First-principles data

| compound | space group | system | theory | calculated band gap [eV] | measured |
|---|---|---|---|---|---|
| rutile (TiO$_2$) | - | at p = 3 GPa | PBE0 | 4.09 | TiO2 (rutile, P42/mnm) at ambient pressure: band gap = 3.0 eV (direct) |
| Ge$_2$Pb$_3$C$_3$Sn$_2$ | P3m1, trigonal | - | SCAN | 0.00 | - |
| ZrSiO$_4$ | P2$_1$/c, monoclinic | - | PBEsol+U | 2.46 | ZrSiO4 (phase not stated): band gap = 6.5 eV (approximate) |
| MoCrC$_2$ | R-3m, rhombohedral | (0001) in-plane biaxial strain of +2%, no out-of-plane cell relaxation | DFT (PBE) | 0.00 | - |
| wurtzite ZnO | P6$_3$mc, hexagonal | - | GW (G0W0 from PBE) | 1.97 | band gap = 3.37 eV (300 K) |
| CeIr5 | P6/mmm | - | r2SCAN meta-GGA | 0.00 | band gap = 0 eV (a metal, no gap) |
| h-MgO | P6$_3$/mmc, hexagonal | at p = 4 GPa | GW (G0W0 from PBE) | 5.98 | MgO (rock-salt, Fm-3m) at ambient pressure: band gap = 7.8 eV (approximate) |
| GaInTe$_3$ | R32, rhombohedral | - | r2SCAN+SOC | 0.00 | - |
| GeSi5N8 | R-3m | +2.4% biaxial strain in the (0001) plane | revPBE+D3(BJ) | 2.09 | - |
| Ta$_2$GaScO$_8$ | Imm2, orthorhombic | at p = 7.5 GPa | DFT (PBE) | 2.47 | - |
| Hg$_3$S$_2$Se | P3m1, trigonal | at the lattice parameters of Cd$_3$S$_2$Se | B3LYP | 0.00 | - |
| monoclinic Mo4SSeTe6 | Pm | +1.5% uniaxial deformation along [010] | DFT-LDA | 0.56 | - |
| TaPb$_2$ScO$_6$ | Amm2, orthorhombic | - | DFT (PBE) | 2.90 | - |
| YAlO$_3$ | P3m1, trigonal | - | HSEsol | 4.49 | - |
| MnFePtNi | Pmm2 | -1.5% biaxial strain in the (001) plane | DFT (PBE) | 0.00 | - |
| MoP | P63/mmc | - | vdW-DF2 | 0.00 | MoP (P-6m2): band gap = 0 eV (a metal, no gap) |